PET-MAD-S 1.6 (machine-learned potential) predicts that hexagonal NaBeAs (P63/mmc) (initial space group P63mc) has a formation enthalpy of -0.54 eV/atom.
optB88-vdW predicts that cubic Sr2MnMoO6 (Fm-3m) (at p = 2 GPa) (remark: doubtful) has a N(E) within ~0.2 eV of EF of 0.238 states/eV per atom, a spin polarization near EF of -94.31 % and a maximum site-projected spin moment of 1.696 μ_B. Measurements on Sr2MnMoO6 (P21/c) at ambient pressure find an ordered moment of 4.17 μB (for Mn, 1.8 K, neutron powder diffraction).
SevenNet-0 (machine-learned potential) gives NaCl-type cesium fluoride (at p = 1 GPa) a mean atomic volume of 27.3 Å³/atom. Measurements on CsF (Fm-3m) at ambient pressure find a volume of 27.11 Å³/atom (diffraction).
rVV10 predicts that HfTiIr2Si4 (Pm) (-3% uniaxial strain along [010]) has a N(E) within ~0.2 eV of EF of 0.566 states/eV per atom, a ΔE vs. the undeformed cell of 5.132 meV atom⁻¹ and a uniaxial normal stress (compression negative) of -3.479 GPa.
PET-OMat-S (machine-learned potential) predicts that Pb2BiTaO6 (Amm2) (-2.25% biaxial strain in the (001) plane, other dimensions held) has a ΔE vs. the undeformed cell of 10.46 meV atom⁻¹ and an average in-plane stress (tensile positive) of -4.371 GPa.
GGA-PBE gives hexagonal In3P2As (P63mc) (remark: doubtful: it includes the strain energy of another functional's geometry) a relative energy vs. the P3m1 ordering with 33% heteroatomic pairs of 0.056 meV atom⁻¹.
mBJ gives rhombohedral zinc(II) selenide (R3m) a CBM effective mass of 0.19 m₀. Experiment gives ZnSe (F-43m) an electron mass of 0.13 m_e.
LDA+SOC gives BAlAs2 (P-3m1) a N(E) within ~0.2 eV of EF of 0.366 states/eV per atom and an average vF of 8.797 10⁵ m/s.